Calculated properties

formula & space group & case & experiment & functional & remark & result \\
\hline
SiGe & F-43m & on the lattice of SiSn & - & MACE-MPA-0 (machine-learned potential) & - & longitudinal sound velocity v$_{l}$ (polycrystalline) 4.350 km s⁻¹; transverse acoustic velocity v$_{T}$ in polycrystalline form 2.844 km s⁻¹; Debye temperature derived from elastic moduli 308.2 K \\
4H-Ge & P63/mmc & -1.5% biaxial strain in the (0001) plane & unstrained Ge (diamond type, Fd-3m): highest zone-centre phonon = 301 cm⁻¹ (Raman scattering) & DFT (PBE) & without LO-TO splitting & maximum zone-center phonon frequency (no LO-TO splitting) 289 cm^-1 \\
orthorhombic HfVSiGe & Pmm2 & - & - & DFT (PBEsol) & - & DOS within ~0.2 eV of E$_{F}$ 0.691 states/eV per atom \\
PbZnSe2 & P-6m2 & - & - & rev-vdW-DF2 & - & formation enthalpy -0.37 eV/atom \\
ZnTe & F-43m & -1.5% biaxial strain in the (001) plane & unstrained ZnTe (F-43m): volume = 28.08 Å³/atom (diffraction) & LAK & - & cell volume per atom 29.8 Å3/atom \\
orthorhombic PtNiSi$_{2}$ & Pmn2$_{1}$ & P = 9 GPa & - & DFT (PBE) & - & DOS within ~0.2 eV of E$_{F}$ 0.279 states/eV per atom \\
trigonal AuCuSn$_{2}$ & P$\bar{3}$1m & -1.2% uniaxial strain parallel to [1$\bar{1}$00] & - & DFT (PBEsol) & - & cell volume per atom 20.4 Å3/atom \\
tetragonal PbZnS$_{2}$ & P$\bar{4}$m2 & - & - & PET-OMat-S (machine-learned potential) & - & min. optical phonon freq. at Γ (imag. as negative) 57.44 cm^-1 \\
Zn2PBr & - & sheet & - & PET-OMAD-S (machine-learned potential) & without LO-TO splitting & maximum zone-center phonon frequency (no LO-TO splitting) 362 cm^-1 \\
tetragonal Fe$_{2}$Pt$_{3}$Pd$_{3}$ & P4mm & - & - & DFT (PBE) & doubtful: it includes the strain energy of another functional's geometry & formation enthalpy -0.14 eV/atom \\
orthorhombic Sc$_{2}$InN$_{3}$ & Immm & - & - & DFT-LDA & - & min. optical phonon freq. at Γ (imag. as negative) 140.7 cm^-1 \\
RuGe & P63/mmc & started as NiAs type & - & DFT (PBE) & doubtful: it includes the strain energy of another functional's geometry & formation enthalpy -0.09 eV/atom \\
orthorhombic LaTe$_{3}$ & Cmcm & +2% uniaxial strain parallel to [010] & - & PBE+D3(BJ) & - & longest center-to-vertex distance in the Te coordination polyhedron 3.408 Å; average transverse strain -0.165 % \\
tetragonal CsReO$_{4}$ & I4$_{1}$/amd & - & - & r2SCAN meta-GGA & doubtful & harmonic mean of the directional hole effective masses 4.207 m0 \\
rhombohedral LiBiTi$_{2}$O$_{6}$ & R3 & - & - & MACE-MPA-0 (machine-learned potential) & - & cell volume per atom 11.8 Å3/atom \\
cubic SrTiO$_{3}$ & Pm$\bar{3}$m & P = 3 GPa & SrTiO3 (perovskite, Pm-3m) at ambient pressure: smallest direct gap = 3.75 eV (ellipsometry) & DFT (PBE) & - & calculated minimum direct band gap 2.266 eV \\
tetragonal Co$_{2}$PtAl$_{2}$ & I4/mmm & - & - & DFT (PBE) & doubtful & DOS within ~0.2 eV of E$_{F}$ 0.831 states/eV per atom \\
trigonal ordered MoS$_{0.25}$Se$_{1.75}$ & P3m1 & -0.5% (0001) biaxial strain & - & PBE+D3(BJ) & - & lattice constant a 3.242 Å; length of lattice vector c 25.31 Å; calculated density 6.981 g/cm³; mean NN distance 2.502 Å; shortest Se–neighbor distance in the first coordination shell 2.519 Å; longest center-to-vertex distance in the Se coordination polyhedron 2.527 Å \\
trigonal NbMo$_{2}$S$_{3}$Se$_{3}$ & P3m1 & - & - & SevenNet-l3i5 (machine-learned potential) & doubtful: it includes the strain energy of another functional's geometry & formation enthalpy -0.78 eV/atom \\
Pb2TiTaO6 & Fm-3m & at 4 GPa & - & DFT (PBE) & - & calculated band gap 0.00 eV \\
trigonal WReS$_{3}$Se & P3m1 & - & - & DFT-LDA & - & DOS within ~0.2 eV of E$_{F}$ 0.558 states/eV per atom; degree of spin polarisation around E$_{F}$ 4.39 %; maximum site-projected spin moment 0.286 Bohr magnetons \\
WS2 & P63/mmc & -0.5% biaxial strain in the (0001) plane & unstrained WS2 (P63/mmc): volume = 17.68 Å³/atom (diffraction) & PET-OMat-S+D3(BJ) (machine-learned potential) & - & cell volume per atom 17.5 Å3/atom \\
hexagonal YGa$_{3}$N$_{4}$ & P$\bar{6}$m2 & - & - & DFT (PBE) & - & calculated band gap 0.00 eV \\
rhombohedral PtRhCu$_{2}$ & R3m & - & - & optB88-vdW & - & formation enthalpy 0.00 eV/atom \\
Pt2Mo-type VNi2 & Immm & - & - & DFT (PBEsol) & - & longest center-to-vertex distance in the Ni coordination polyhedron 2.521 Å \\
cubic Lu$_{2}$Pb$_{2}$O$_{7}$ & Fd$\bar{3}$m & - & - & DFT (PBE) & - & cell volume per atom 13.8 Å3/atom \\
orthorhombic ordered W$_{0.25}$Mo$_{0.75}$S$_{2}$ & Pmm2 & - & - & GW (G0W0 from PBEsol) & - & calculated minimum direct band gap 2.012 eV \\
rhombohedral IrCu & R$\bar{3}$m & in the CoCu lattice & - & DFT (PBE) & - & DOS within ~0.2 eV of E$_{F}$ 0.929 states/eV per atom; average Fermi velocity 4.319 10⁵ m/s \\
14H-SiC & - & +1.5% (10$\bar{1}$0) biaxial strain, out-of-plane dimension fixed & unstrained SiC (α, P63mc): electron mass = 0.6 m_e (averaged effective mass) & GFN1-xTB (tight binding) & - & average electron effective mass 0.65 m0 \\
tetragonal La$_{2}$NiZnSb$_{4}$ & P$\bar{4}$m2 & -1.6% (110) biaxial strain & - & SevenNet-0 (machine-learned potential) & - & cell volume per atom 24.9 Å3/atom \\
orthorhombic VMnB$_{4}$ & Pmmm & -2.4% (100) biaxial strain & - & DFT (PBE) & - & magnetic moment 0.25 μ_B/atom \\
monoclinic ordered In$_{0.4}$Ga$_{0.6}$As & C2 & - & In0.4Ga0.6As (alloy, F-43m): band gap = 0.9 eV (polycrystal, direct, n-type, extrapolated to 0 K, optical absorption) & DFT (PBEsol) & doubtful: the gap is so narrow that the bands may be crossed or inverted & calculated band gap 0.04 eV \\